Computed values

compound; symmetry; case; theory; remark; calculated bandgap [eV]; experiment
BaSrHfZrO6; P2/m; pressurized to 6 GPa; r²SCAN; -; 4.0; -
WMoO6; Pmm2; +2.4% biaxial strain in the (001) plane, other dimensions held; HSE06@PBE; -; 1.7; -
BaSnCO; P3m1; pressurized to 4 GPa; rSCAN; -; 0.5; -
ScGaInAlO6; Cm; +1.6% uniaxial deformation along [010], cell otherwise fixed; PBEsol; -; 2.8; -
B4N3Sb; P-6m2; -; rev-vdW-DF2; -; 0.0; -
BaAl2ZrO6; P4/mmm; -; HSE06@PBE; -; 3.6; -
SnBr4 (tin tetrabromide); P2_1/c; pressurized to 6 GPa; LDA; -; 1.8; -
Sc4TiN4P; Cm; biaxial ε_∥ = -3%, (100) plane; PBEsol; -; 0.0; -
SrAuAs; P6_3/mmc; under biaxial strain of +3% in the (10-10) plane, other dimensions fixed; HSE06+D4; doubtful: the step to a band edge, which was taken from another method's bands, may not hold here; 0.0; -
Na2Li2Se3S; P3m1; -; GW (G0W0@PBE); -; 1.5; -
CsPbClBr2; P4/mmm; -; PBE0; -; 2.8; CsPbClBr2 (phase not stated): band gap 2.57 eV (polycrystal)
In2GaAlAs4; Pm; +2% biaxial strain in the (001) plane, other dimensions held; vdW-DF; -; 0.0; -
Li3BiS3; R3c; pressurized to 20 GPa; r²SCAN; -; 2.2; -
RbCdF3 (rubidium cadmium fluoride); Pm-3m; cell parameters taken from CsCdF3; HSE06@PBE; -; 5.0; -
PbSi3C4; Pmm2; -; GW (G0W0@PBE); -; 1.3; -
Cu6SeTe5; P3m1; at 1.5 GPa; revPBE+D3(BJ)+SOC; -; 0.0; -
Cs4RhAgC4; P-3m1; -; optB88-vdW; -; 0.9; -
PtCd2Zn; P4/mmm; +2% uniaxial strain parallel to [001]; LAK; -; 0.0; -
BiSbSe2Te; R3m; biaxial ε_∥ = +0.75%, (0001) plane; HSE06; -; 0.7; unstrained BiSbSe2Te (alloy, R-3m): band gap 0.26 eV (5 K, onset of infrared transmittance)
hexagonal InGaO3; P6_3/mmc; under biaxial strain of +2% in the (0001) plane, other dimensions fixed; PBEsol; -; 1.2; unstrained InGaO3 (β-Ga2O3 type, C2/m): band gap 3.3 eV (approximate)
rutile hafnia; P4_2/mnm; -; r²SCAN; -; 4.5; HfO2 (phase not stated): band gap 5.5 eV (bulk)
SiGe; Pmma; pressurized to 1.5 GPa; PBEsol; -; 0.3; Si0.5Ge0.5 (alloy, amorphous): optical gap 1.45 eV (film, hydrogenated a-Si,Ge:H, about 50 at.% Ge, glow discharge, Tauc plot)
SbO2 (diantimony tetroxide); P4_2/mnm; cell parameters taken from BiO2; rVV10; -; 0.0; unstrained SbO2 (phase not stated): optical gap 2.95 eV (UV spectroscopy)
In2GaAl3N6; Cm; +0.75% biaxial strain in the (001) plane; HSE06@PBE; -; 2.5; -